Computed values

When 36H-SiC (+1% biaxial strain in the (0001) plane) is calculated with r2SCAN meta-GGA (remark: without LO-TO splitting), the highest-frequency Γ mode without LO–TO splitting is 963 cm^-1. In the lab, unstrained SiC (3-layer polytype, F-43m) shows a highest zone-centre phonon of 795 cm⁻¹ (Raman).
When RaAs2O6 (P-31m, no. 162) is calculated with HSE06 hybrid DFT, the calculated band gap Eg is 5.18 eV.
When LiGe2 (R-3m, no. 166) is calculated with r2SCAN meta-GGA, the elastic stiffness c13 is 4.90 GPa, the elastic stiffness c33 is 53.69 GPa, the elastic stiffness c44 is 17.90 GPa, the Poisson's ratio (Hill) is 0.186, the longitudinal acoustic velocity (polycrystalline average) is 4.213 km s⁻¹ and the shear sound speed (polycrystalline) is 2.616 km s⁻¹.
When Bi2Te3O10 (C2/c) is calculated with r2SCAN meta-GGA, the calculated minimum direct energy gap is 3.146 eV.